Computed values

1. Y2Ir6B in No. 225, (001) biaxial strain, ε = +2%: r2SCAN+SOC volume 15.7 Å³ per atom
2. 9R Li in R-3m: HSE06 calculated band gap 0.00 eV; vs expt.: band gap 0 eV (a metal, no gap)
3. CsTlCu2Br4 in I222: r2SCAN hole mass (harmonic mean over directions) 2.644 m_e, shear modulus (Hill average) 3.45 GPa, Young's modulus (Hill average) 9.27 GPa, Poisson's ratio (Hill average) 0.344, longitudinal speed of sound in a polycrystal 1.763 km/s
4. InAl4As4Sb in I-4m2: r2SCAN lattice constant a 4.144 Å, lattice constant c 29.31 Å, density 4.250 g/cm³, mean distance to the nearest neighbour 2.510 Å, shortest distance from In to its first shell of neighbours 2.621 Å, longest distance from In to its first shell of neighbours 2.621 Å
5. Li2S in No. 62: r2SCAN bulk modulus 42 GPa; vs expt.: bulk modulus 137 GPa (anti-PbCl2 type)
6. Cu2InBSe4 in No. 40: PBEsol (remark: doubtful: it relaxed to a cell whose proportions differ from the given one's by over 8%) reflectance at 589 nm 32.00 %, refractive index at 589 nm 3.384, extinction coefficient at 589 nm 0.830, refractive index at 193 nm 2.001, extinction coefficient at 193 nm 2.096
7. SnGe2SeTe2 in No. 164: PBEsol density of states within about 0.2 eV of the Fermi level 0.029 states/eV per atom
8. BeCN2 in No. 122, +1.5% biaxial strain parallel to (001), zero out-of-plane strain: GLLB-SC (remark: doubtful: the differences between the cells may be largely numerical noise or rounding) hole mass (harmonic mean over directions) 2.030 m_e